Q: What does PBEsol+D3 give for monoclinic Au2N2C2SO (space group Pm)?
A: The electron effective mass is 0.89 electron masses.

Q: What does vdW-DF3-opt2 give for trigonal Ba3Mg2Cu2Bi4 (space group P-3m1)?
A: The formation energy is -0.6 eV per atom.

Task: estimate the DFT-LDA result for tetragonal BaPbO2 (space group P4/mmm).
Answer: electron effective mass 0.13 electron masses

Task: estimate the GGA-PBEsol result for trigonal V3NbAl2N2 (space group P3m1).
Answer: density of states within about 0.2 eV of the Fermi level 0.608 states/eV per atom

Q: What does GGA-PBEsol give for CaCu2GeSe4 (space group I-4)?
A: The onset of strong absorption (10 per μm) is 1.018 eV, the reflectance at 589 nm is 22.65 %, the refractive index at 589 nm is 2.479, the extinction coefficient at 589 nm is 0.847, the refractive index at 193 nm is 1.867 and the extinction coefficient at 193 nm is 1.851.

Task: estimate the HSE06+D3 result for C14H8Fe2N6O4S4 (space group P-1).
Answer: lattice constant a 8.055 Å, lattice constant b 8.396 Å, lattice constant c 8.968 Å, density 1.861 g/cm³, mean distance to the nearest neighbour 1.261 Å and shortest distance from Fe to its first shell of neighbours 1.744 Å
In experiments on it, a = 7.395, b = 8.274, c = 9.153 Å (single crystal, 273 K, single-crystal X-ray diffraction, on the paper's own axes).

Task: estimate the MACE-MPA-0 (machine-learned potential) result for monoclinic NiSi2P3 (space group Cm) (Cm ordered phase).
Answer: bulk modulus 98 GPa

Task: estimate the WC result for rhombohedral Nb2VN3 (space group R32).
Answer: density of states within about 0.2 eV of the Fermi level 0.148 states/eV per atom

Task: estimate the OFR2 result for L12 trinickel aluminide (+2% (001) biaxial strain).
Answer: density of states within about 0.2 eV of the Fermi level 0.735 states/eV per atom, mean Fermi velocity 2.659 10⁵ m/s, spin polarisation near the Fermi level -54.63 % and largest spin moment on one atom 0.298 μB
Experiment gives unstrained Ni3Al (cubic Cu3Au type (L1_2), Pm-3m) an ordered moment of 0.075 μB (for Ni, magnetisation).

Task: estimate the HSE result for tetragonal Cu5Zn4Al (space group P4/mmm).
Answer: calculated band gap 0.0 eV

Q: What does r²SCAN give for cubic TaZn7 (space group Fm-3m) (+1.5% uniaxial strain parallel to [111])?
A: The lattice constant a is 7.815 Å, the density is 8.888 g/cm³, the mean distance to the nearest neighbour is 2.746 Å, the shortest distance from Ta to its first shell of neighbours is 2.746 Å, the longest distance from Ta to its first shell of neighbours is 2.780 Å and the mean transverse strain is -0.377 %.

Q: What does PET-MAD-S 1.6 (machine-learned potential) give for CdZn3S3Se (space group Amm2)?
A: The volume is 22 Å³ per atom.

Q: What does GGA-PBEsol give for orthorhombic CoSbTe (space group Pmn21)?
A: The volume is 20 Å³ per atom.

Q: What does GGA-PBEsol give for rhombohedral RbTaI6 (space group R-3m) (remark: doubtful: it relaxed to a cell whose proportions differ from the given one's by over 8%)?
A: The elastic constant C44 is 6.40 GPa.

Task: estimate the N12 result for triclinic C8H8N18O8 (space group P-1).
Answer: calculated smallest direct gap 1.686 eV

Q: What does vdW-DF-cx give for orthorhombic CaLaIrPt (space group Amm2)?
A: The formation energy is -0.7 eV per atom.